Computed values

Q: What does r²SCAN give for Fe3 Ga1 Si2 [#191]?
A: The volume per atom is 13.5 Å^3/atom.

Task: estimate the r²SCAN+U+rVV10 result for Bi17 O34 W3 [#1].
Answer: volume per atom 15.8 Å^3/atom

Task: estimate the r²SCAN result for CdAlAsSe [Pca21].
Answer: volume per atom 25.4 Å^3/atom

Q: What does r²SCAN give for K2 Ni5 Si4 [#12]?
A: The volume per atom is 18.2 Å^3/atom.

Task: estimate the r²SCAN+U result for Cu5 O10 V2 [#2].
Answer: volume per atom 12.1 Å^3/atom
Experiment gives Cu5 O10 V2 (P21/c) a volume of 11.50 Å³/atom (diffraction).

Task: estimate the r²SCAN result for B7 Mo1 Sc3 [#63].
Answer: volume per atom 10.4 Å^3/atom

Task: estimate the r²SCAN+rVV10 result for S2 Sc1 Tl1 [#194].
Answer: volume per atom 22.8 Å^3/atom

Q: What does r²SCAN give for LiPu4Ir3 [Im-3m]?
A: The volume per atom is 20.7 Å^3/atom.

Q: What does r²SCAN give for Al1 Cu2 Ga1 Te4 [#82]?
A: The volume per atom is 27.4 Å^3/atom.

Q: What does HSE give for Al4 C1 O4 [#36]?
A: The volume per atom is 12.4 Å^3/atom.
Measurements on Al4 C1 O4 (Cmc21) find a volume of 12.46 Å³/atom (diffraction).

Task: estimate the r²SCAN+rVV10 result for alpha-SnO.
Answer: volume per atom 17.2 Å^3/atom
In the lab, it shows a volume of 17.46 Å³/atom (diffraction).

Q: What does r²SCAN+rVV10 give for As4 Mg2 Pb1 Si1 [#82]?
A: The volume per atom is 25.9 Å^3/atom.

Q: What does r²SCAN give for Ac4 As3 S1 [#65]?
A: The volume per atom is 32.1 Å^3/atom.

Task: estimate the r²SCAN result for chalcopyrite CdSnP2 [I-42d].
Answer: volume per atom 25.5 Å^3/atom

Q: What does r²SCAN+D4 give for AuAsS [Pca21]?
A: The volume per atom is 22.1 Å^3/atom.

Q: What does r²SCAN give for C1 Mg1 Y3 [#221]?
A: The volume per atom is 24.9 Å^3/atom.